Crystal & Symmetry & System & Functional & Remark & Result & experimental value \\
\hline
magnesium telluride & R-3m & free-standing 2D crystal, 1L & rVV10 & - & calculated minimum direct energy gap 2.763 eV & bulk MgTe (F-43m): band gap 3.6 eV \\
ordered HgSe0.4Te0.6 & Imm2 & - & MACE-MPA-0 (machine-learned potential) & - & E_form -0.19 eV per atom & - \\
AlGeNi2Si2 & P2_1 & - & MS1 & doubtful: it includes the strain energy of another functional's geometry & Ni2AlGe3–Ni2AlSi3 mixing energy (C2221 endmembers as reference) 12.02 meV atom⁻¹ & - \\
Hf2RhRu & P4/mmm & - & vdW-DF3-opt2 & - & minimum optical phonon frequency ω_min at the Γ point (imaginary modes negative) 84.14 1/cm & - \\
germanium dioxide(100) slab & Pnma & 9.7 Å slab & hybrid DFT (HSE06) & - & EA 3.57 eV & - \\
S8SnTaW2 & - & V_S^0 defect (next to 2 Sn and 1 W) in a sheet, simulation box of 36 atoms & hybrid DFT (HSE06) & - & mean density of states in a window of roughly ±0.4 eV centred on EF 0.112 states/eV per atom & - \\
Ta4W5(101) slab & I4/mmm & 6.1 Å slab & DFT (PBEsol) & - & surface energy σ 3.67 J m-2 & - \\
Cd3Se3TeZn(010) slab & Cm & 10.7 Å slab & Stillinger-Weber (force field) & - & surface energy σ 0.72 J m-2 & - \\
TaRhZn2 & P4mm & - & HISS & - & mean density of states in a window of roughly ±0.4 eV centred on EF 0.242 states/eV per atom & - \\
clinopyroxene CaGe2O6Zn(001) slab & - & 10.5 Å slab & EV93 & - & EA 2.85 eV & - \\
CaLaS2(110) slab & P4/mmm & 8.6 Å slab & r2SCAN+SOC & doubtful & mean density of states in a window of roughly ±0.2 eV centred on EF 0.329 states/eV per atom & - \\
CuIrRu(101) slab & P4/nmm & 10.4 Å slab & DFT (r2SCAN) & - & calculated bandgap energy 0.00 eV & - \\
BiSc3Te2(001) slab & Immm & 18.6 Å slab & hybrid DFT (HSE06) & - & calculated bandgap energy 0.00 eV & - \\
CoAu2AgIn & P3m1 & (11-20) surface, 8.7 Å film & r2SCAN+rVV10 & doubtful: it includes the strain energy of another functional's geometry & surface energy σ 1.16 J m-2 & - \\
Ti3Cr2Si3 & P63/mcm & - & hybrid DFT (HSE06) & doubtful: the average over energy may be far from the value at the Fermi level itself, and can even change the other way & mean density of states in a window of roughly ±0.4 eV centred on EF 0.438 states/eV per atom & - \\
Pb3Se2Te & P-3m1 & (11-20) surface, 8.8 Å film & hybrid DFT (HSE06) & - & calculated minimum direct energy gap 1.705 eV & - \\